Computed values

Calculations on a (130) slab of sodium monogermanide (NaGe) in No. 88 with r²SCAN yield a work function of 2.82 eV.
Calculations on Zr5Pd6Sn9 in P2221 with r²SCAN yield an energy of formation of -0.67 eV/atom.
Calculations on the H_i defect in rhodium diselenide (RhSe2) in No. 62 with the study of a defect (r²SCAN, against HSE06's band edges) yield a defect's formation energy in mid-gap, under the growth that favours it of 1.02 eV.
With r²SCAN, we obtain for Ba7Co2Ta3Nb2O21 in R-3m a bulk modulus of 150 GPa.
Calculations on Ti3Mo2Tc2 in Cmcm with r²SCAN yield a volume of 15.2 Å³/atom.
With r²SCAN, we obtain for stumpflite (PtSb) (slab: large) (remark: +0.55 eV on another face) an adsorption energy of H less that of CO by r2SCAN of 0.83 eV.
With r²SCAN, we obtain for the (111) Ni2HfY surface in No. 38 (spin-unpolarized) a surface energy of 1.39 J/m2.
With r²SCAN+rVV10, we obtain for the (111) GdLi3N2 surface in No. 206 a surface energy of 1.10 J/m2.
Calculations on Cu4LiO5 in No. 87 (spin-unpolarized) with r²SCAN yield an energy of formation of -0.85 eV/atom.
Calculations on Zn2MgAs2 in No. 164 with HSE06 yield a computed band gap of 0.68 eV.
Calculations on Cu2Ca8O9 in No. 12 with HSE06 yield a computed band gap of 3.51 eV.
With r²SCAN+rVV10, we obtain for the (120) surface of ZnBe3Te4 in Pmn21 a surface energy of 0.50 J/m2.
With HSE06, we obtain for tellurium(VI) oxide (TeO3) in No. 62 a computed least direct gap of 2.95 eV and a computed band gap with spin-orbit coupling of 2.93 eV. Experimentally, TeO3 (VF3-type rhombohedral (phase I, beta-TeO3), R-3c) has a band gap of 3.25 eV (powder).
With r²SCAN+rVV10, we obtain for Al2SbAs in P-4m2 an energy of formation of -0.40 eV/atom.
Calculations on interstitial H in AgZn2GaTe4 in I-42m with the study of a defect in DD-RSH-CAM (with r²SCAN's lattice and size correction) yield a defect's donor level by DD-RSH-CAM, below the conduction-band bottom of 0.96 eV, a defect's acceptor level by DD-RSH-CAM, above the valence-band top of 1.11 eV, a defect's deepest level by DD-RSH-CAM, from the nearer band edge of 0.96 eV and a formation energy of interstitial H⁺ at the valence-band top, from H2 gas, by DD-RSH-CAM of 0.96 eV.
With r²SCAN, we obtain for WP4O12 in No. 82 a density of 4.20 g/cm³, an energy above competing phases of 86 meV/atom and a cohesive energy of 5.36 eV/atom.
Calculations on Cu16B16PoSe16S15 in No. 1 with r²SCANh yield a volume of 15.7 Å³/atom.
Calculations on Be5Ge2Si3N10 in No. 4 with r²SCAN yield a density of 3.98 g/cm³, an energy above competing phases of 3 meV/atom and a cohesive energy of 5.57 eV/atom.
With r²SCAN+rVV10, we obtain for CdAgPt2 in No. 166 a bulk modulus of 179 GPa.
Calculations on MoNi6La5N18 in No. 8 with r²SCAN yield an energy of formation of -0.47 eV/atom.
With r²SCAN, we obtain for MoCa3O6 in No. 148 an energy of formation of -2.95 eV/atom.
With r²SCAN+rVV10, we obtain for Be2GeTe4 in No. 112 a net moment of 0.00 μB/atom.
Calculations on zinc pyroarsenate (Zn2As2O7) in No. 15 with r²SCAN yield a bulk modulus of 72 GPa.
With r²SCAN, we obtain for TlSr2NbO6 in P21/c a volume of 14.0 Å³/atom.